First-principles data

| formula | symmetry | system | theory | remark | result | expt. |
|---|---|---|---|---|---|---|
| ferberite (FeWO4) | P2/c | ε_[001] = +1%, uniaxial | DFT-PBEsol | - | net magnetization 0.67 μB/atom | - |
| trigonal Ba2TiNbS6 | P-3m1 | - | DFT (r2SCAN) | - | theoretical VBM–CBM gap 0.00 eV | - |
| cubic Cu2O | Pn-3m | (001) plane strained biaxially by +1.5%, remaining dimensions unchanged | rigid-ion Morse (force field) | - | strain energy per atom 3.790 meV/atom; average in-plane stress (tensile positive) 2.991 GPa | - |
| Pb3CdS4 | R-3m | - | r2SCAN+rVV10 | - | theoretical Eg (direct) 0.969 eV | - |
| hexagonal Ir2GaSb | P-6m2 | - | DFT-PBE | - | c13 122.9 GPa; c33 341.7 GPa; c44 94.57 GPa | - |
| GaMn | Pm-3m | - | SCAN | not the ground state; doubtful: it includes the strain energy of another functional's geometry | E_f -0.07 eV per atom | - |
| orthorhombic Ti6Co3Al7 | Pmm2 | strained +1.2% in shear between [100] and [010] | DFT-PBE | - | mean nearest-neighbour distance 2.651 Å; smallest first-neighbour distance of cobalt 2.538 Å; maximum distance from Co to its first-shell neighbors 2.806 Å | - |
| orthorhombic PtGe2 | Pnnm | strained +4.5% in shear between [010] and [100] | PET-OMat-S (machine-learned potential) | - | strain energy per atom 7.571 meV/atom; σ_shear 2.855 GPa | - |
| cubic Ba2PbTiO6 | Fm-3m | - | MACE-MPA-0 (machine-learned potential) | - | E_f -2.52 eV per atom | - |
| C15 YAl2 | - | - | DFT-PBEsol | - | D(E) averaged from about 0.2 eV below to about 0.2 eV above EF 0.598 states/eV per atom | - |
| rhombohedral PtAuIn2Ge2 | R-3m | ε_[11-20] = +1.6%, uniaxial | SevenNet-l3i5 (machine-learned potential) | - | strain energy per atom 0.599 meV/atom; stress along the uniaxial loading direction (positive for tension) 0.531 GPa | - |
| orthorhombic SrCr2Nb2O9 | Cmc21 | - | DFT (r2SCAN) | - | max. atomic spin moment ms 2.910 Bohr magnetons | - |
| wurtzite AlP | - | ε_[1-100] = -1%, uniaxial | DFT-PBEsol | - | εs 10.6 | unstrained AlP (zincblende, F-43m): static permittivity = 9.8 |
| rhombohedral Bi2RuFeO6 | R3 | - | DFT-PBE | doubtful: it includes the strain energy of another functional's geometry | E_f -1.03 eV per atom | - |
| cubic Nb | Im-3m | under 6 GPa | DFT-PBEsol | - | lattice parameter a 3.233 Å; density 9.133 g/cc; mean nearest-neighbour distance 2.800 Å; smallest first-neighbour distance of niobium 2.800 Å; maximum distance from Nb to its first-shell neighbors 2.800 Å; volume change -3.061 % | Nb (Im-3m) at ambient pressure: density = 8.6 g/cm³ (wire); Nb (bcc, Im-3m) at ambient pressure: a = 3.301 Å (298 K) |
| villiaumite (NaF) | - | - | HSE06@PBE | - | theoretical Eg (direct) 8.738 eV | band gap = 11.5 eV |